Simulation summary

## tetragonal BaPbF4 in P4/mmm
PET-MAD-S 1.6 (machine-learned potential) results
average volume per atom: 19 Å³/atom

## tetragonal NaK2Br3 in I4/mmm
TM results
average volume per atom: 32 Å³/atom

## KMg4Sb3 in R-3m
HSE results
average volume per atom: 31 Å³/atom

## tetragonal ZrVAu in P4/nmm, at 2.5 GPa
SG4 results
average volume per atom: 17 Å³/atom

## hexagonal SrLiAs in P-6m2
HSE results
average volume per atom: 24 Å³/atom
measured: SrLiAs (Pnma): volume 23.13 Å³/atom (295 K, diffraction)

## trigonal SnGeSi4 in P3m1, uniaxial strain ∥ [0001]: +0.8%
GGA-PBEsol results
average volume per atom: 23 Å³/atom

## trigonal Ta2HfSi3C6 in P3m1
HSE12s results
average volume per atom: 12 Å³/atom

## orthorhombic TiNiGe in Pnma
r²SCAN results
average volume per atom: 14 Å³/atom

## tetragonal AgBiF4 in I4_1/amd
HSE results
average volume per atom: 15 Å³/atom

## orthorhombic TlGaAl3As5 in Imm2
GFN1-xTB (tight binding) results
average volume per atom: 24 Å³/atom

## orthorhombic NbMo2Si6 in C222, biaxial ε∥ = -1%, (001) plane
SevenNet-0 (machine-learned potential) results
average volume per atom: 14 Å³/atom

## tetragonal TiCo4Al3 in I4/mmm
GGA-PBEsol results
average volume per atom: 12 Å³/atom

## cubic PdAg3N in Pm-3m
OFR2 results
average volume per atom: 15 Å³/atom

## cubic Li3N in Pm-3m
HISS results
average volume per atom: 14 Å³/atom
measured: Li3N (P6/mmm): volume 11.36 Å³/atom (diffraction)

## Ti3Au in P4/mmm
HSE results
average volume per atom: 17 Å³/atom
measured: Ti3Au (Pm-3m): volume 17.83 Å³/atom (diffraction)

## cubic TiCuAl6 in Fm-3m
TM results
average volume per atom: 15 Å³/atom

## trigonal Pb5CdS5Se in P3m1
HSE results
average volume per atom: 26 Å³/atom

## rhombohedral AcRhH6 in R-3m, biaxial ε∥ = -3%, (0001) plane
GGA-PBEsol results
average volume per atom: 9 Å³/atom

## hexagonal NbCu in P6_3/mmc
PET-MAD-S 1.6 (machine-learned potential) results
remark: doubtful: it relaxed to a cell whose proportions differ from the given one's by over 8%
average volume per atom: 16 Å³/atom

## CaInAlCl6 in P312
PET-MAD-S 1.6 (machine-learned potential) results
average volume per atom: 29 Å³/atom

## tetragonal BaMgBiF in P4/nmm
GGA-PBEsol results
average volume per atom: 26 Å³/atom

## hexagonal ordered ZrSb0.5P0.5 in P6_3/mmc
optB86b-vdW results
average volume per atom: 21 Å³/atom

## Y3PtZn2 in P4/mmm
GGA-PBEsol results
average volume per atom: 21 Å³/atom

## KCdCl2Br in P4/mmm
rSCAN results
average volume per atom: 30 Å³/atom

## orthorhombic Rb4Li2BiSb in Amm2, uniaxial strain ∥ [001]: -3%
r²SCAN results
average volume per atom: 40 Å³/atom

## Sc2AsPSe8 in C2
vdW-DF3-opt2 results
average volume per atom: 25 Å³/atom

## monoclinic Hg3As2I2 in C2/m, at 1 GPa
r2SCAN+D3(BJ)+SOC results
average volume per atom: 30 Å³/atom

## ScZn2SbO6 in R3, +2.4% uniaxial strain along [0001]
r²SCAN results
average volume per atom: 11 Å³/atom

## Te4AsP3I4 in P3m1
SCAN+rVV10 results
average volume per atom: 30 Å³/atom

## Cs4TeHI in I4mm
PBEsol+D3(BJ) results
average volume per atom: 42 Å³/atom

## monoclinic PdSnTe4 in C2/m
LDA results
average volume per atom: 27 Å³/atom

## tetragonal ordered MgSe0.5S0.5 in P4/mmm, (1+1) SL
MS-PBEl results
average volume per atom: 19 Å³/atom